Q: What does HSE06@PBE give for BaZrO3 (I4/mcm)?
A: The computed band gap is 5.10 eV.
Measurements on BaZrO3 (Pm-3m) find a band gap of 5.02 eV (powder, diffuse reflectance).

Q: What does PET-OMAD-S (machine-learned potential) give for Cd4Zn2S3Se3 (P3m1) (-0.75% (0001) biaxial strain)?
A: The volume is 24.3 Å³ per atom.

Task: estimate the GGA-PBE result for InGaAlP3 (P3m1).
Answer: volume 22.7 Å³ per atom

Task: estimate the PET-OMat-S (machine-learned potential) result for Ba2ZrTiO6 (Fm-3m) ((001) in-plane biaxial strain of +2%, no out-of-plane cell relaxation) (remark: without LO-TO splitting).
Answer: highest zone-center phonon 702 cm⁻¹

Q: What does AM05 give for LiAg2 (Fd-3m) (-1% (001) biaxial strain)?
A: The density of states within about 0.2 eV of the Fermi level is 0.313 states/eV per atom.

Task: estimate the MACE-MPA-0 (machine-learned potential) result for SnGe3Si2N8 (Pm) (uniaxial [100] strain of -1%).
Answer: volume 12.5 Å³ per atom

Task: estimate the GGA-PBE result for HfNi6Si6 (P6/mmm).
Answer: volume 12.3 Å³ per atom

Q: What does r²SCAN give for Pb2HfTiO6 (I4mm) (+2% biaxial strain in the (100) plane) (remark: doubtful)?
A: The energy relative to the unstrained cell is 7.056 meV/atom.

Task: estimate the GFN1-xTB (tight binding) result for PbGeSi14 (P-42m).
Answer: volume 23.1 Å³ per atom

Q: What does PBE+D3 give for CaZn2Sb2 (I4/mmm) (4 GPa)?
A: The density of states within about 0.2 eV of the Fermi level is 0.340 states/eV per atom.

Q: What does MACE-MPA-0 (machine-learned potential) give for Ti2N2O (Cmc21)?
A: The shear modulus (Hill average) is 25.71 GPa, the Young's modulus (Hill average) is 68.60 GPa, the Poisson's ratio (Hill average) is 0.334, the longitudinal speed of sound in a polycrystal is 6.121 km/s, the transverse speed of sound in a polycrystal is 3.055 km/s and the elastic Debye temperature is 398.1 K.

Task: estimate the r²SCAN result for Ag2ScAlO4 (P-3m1).
Answer: formation energy -2.28 eV per atom